First-principles data

ZnSnO2, sheet; HSE06@PBE; computed VBM–CBM gap: 3.36 eV
orthorhombic AlAs$_{2}$In$_{2}$Sb (#44); revPBE+D3(BJ); computed VBM–CBM gap: 0.00 eV
tetragonal HfO$_{8}$SiZr$_{2}$ (#115); PW91; computed VBM–CBM gap: 1.76 eV
hexagonal zinc selenide (ZnSe) (#186); HSE06@PBE; computed VBM–CBM gap: 2.13 eV [experiment: ZnSe (F-43m): band gap = 2.58 eV (298 K)]
GeSi3 (Pmm2), at 4 GPa; GFN1-xTB (tight binding); computed VBM–CBM gap: 0.17 eV
tetragonal Hf$_{2}$O$_{8}$TiZr (#111), (001) in-plane biaxial strain of -0.75%; HSE06; computed VBM–CBM gap: 5.16 eV
orthorhombic FMnO$_{5}$ScSr$_{2}$ (#47); PBEsol (remark: not the ground state); computed VBM–CBM gap: 0.00 eV
monoclinic As$_{3}$SbSeTe$_{5}$ (#8); HSE06@PBE (remark: doubtful: the step to a band edge, which was taken from another method's bands, may not hold here); computed VBM–CBM gap: 0.51 eV
HgO (P3221); HSE06; computed VBM–CBM gap: 2.55 eV [experiment: HgO (montroydite, Pnma): band gap = 1.9 eV]
monoclinic sodium bismuth titanate (NaBiTi$_{2}$O$_{6}$) (#12), (100) in-plane biaxial strain of -2%; PBE; computed VBM–CBM gap: 2.78 eV [experiment: unstrained NaBiTi2O6 (alloy, R3c): band gap = 3.26 eV (diffuse reflectance)]
MgBi2 (P6/mmm), on the lattice of AgBi2; PBE; computed VBM–CBM gap: 0.00 eV
rhombohedral Ge$_{2}$Si$_{9}$Sn$_{3}$ (#160); r2SCAN; computed VBM–CBM gap: 0.00 eV
trigonal Hf$_{2}$Se$_{6}$V (#164); rev-vdW-DF2 (remark: doubtful); computed VBM–CBM gap: 0.00 eV
monoclinic zirconium silicate (ZrSiO$_{4}$) (#3); PBEsol; computed VBM–CBM gap: 4.71 eV [experiment: ZrSiO4 (I41/amd): band gap = 7.1 eV (estimate from synchrotron-excited luminescence spectra)]
trigonal Cd$_{6}$S$_{3}$Se$_{2}$Te (#156), +1.5% biaxial (0001) strain at constant perpendicular cell length; PBEsol; computed VBM–CBM gap: 0.00 eV
lead bromide (PbBr$_{2}$), nanosheet; HSEsol; computed VBM–CBM gap: 3.53 eV
Ti2CaBaO6 (P4/mmm), same cell size and shape as BaSrTi2O6; LAK; computed VBM–CBM gap: 2.38 eV
tetragonal ordered MgS$_{0.6}$Te$_{0.4}$ (#119); PBE; computed VBM–CBM gap: 1.94 eV
cubic magnesium phosphide (Mg$_{3}$P$_{2}$) (#224); HSE06; computed VBM–CBM gap: 1.75 eV [experiment: Mg3P2 (Ia-3): band gap = 1.6 eV (approximate value)]
zinc-blende aluminum phosphide (#216); B3LYP; computed VBM–CBM gap: 2.97 eV [experiment: band gap = 2.45 eV (300 K)]
rock-salt silver chloride (#225), (110) in-plane biaxial strain of +1.5%; RPBE; computed VBM–CBM gap: 1.10 eV [experiment: unstrained AgCl (rock-salt, Fm-3m): band gap = 3.2 eV (300 K, indirect)]
indium nitride (InN); HSEsol; computed VBM–CBM gap: 0.68 eV [experiment: band gap = 0.7 eV (wurtzite, 298 K, approximate)]
trigonal C$_{6}$HfSi$_{5}$ (#156); LDA (VWN); computed VBM–CBM gap: 0.93 eV
trigonal ordered Mg$_{0.5}$Zn$_{0.5}$O (#156), P3m1-ordered, unlike-pair fraction 33%; PBE; computed VBM–CBM gap: 1.71 eV [experiment: Mg0.5Zn0.5O (alloy): band gap = 4.5 eV (film)]
rhombohedral InO$_{3}$Sc (#155), +1.6% axial strain in the [11-20] direction; PBE; computed VBM–CBM gap: 2.88 eV
SbBAs2 (P-3m1); rev-vdW-DF2; computed VBM–CBM gap: 0.00 eV
orthorhombic AuCd (#62); PBEsol; computed VBM–CBM gap: 0.00 eV
monoclinic As$_{4}$CoMn (#10), +2% biaxial (001) strain at constant perpendicular cell length; PBEsol; computed VBM–CBM gap: 0.00 eV
wurtzite SiGe (P63mc), +3% biaxial strain in the (0001) plane, other dimensions held; HSE06; computed VBM–CBM gap: 0.62 eV [experiment: Si0.5Ge0.5 (alloy, amorphous): optical gap = 1.45 eV (film, hydrogenated a-Si,Ge:H, about 50 at.% Ge, glow discharge, Tauc plot)]
hexagonal carbon dioxide (CO$_{2}$) (#180); rev-vdW-DF2; computed VBM–CBM gap: 6.34 eV
monoclinic CrMoN$_{2}$ (#9); PBE (remark: doubtful); computed VBM–CBM gap: 0.00 eV
monoclinic ordered W$_{0.875}$Mo$_{0.125}$ (#12); r2SCAN+rVV10; computed VBM–CBM gap: 0.00 eV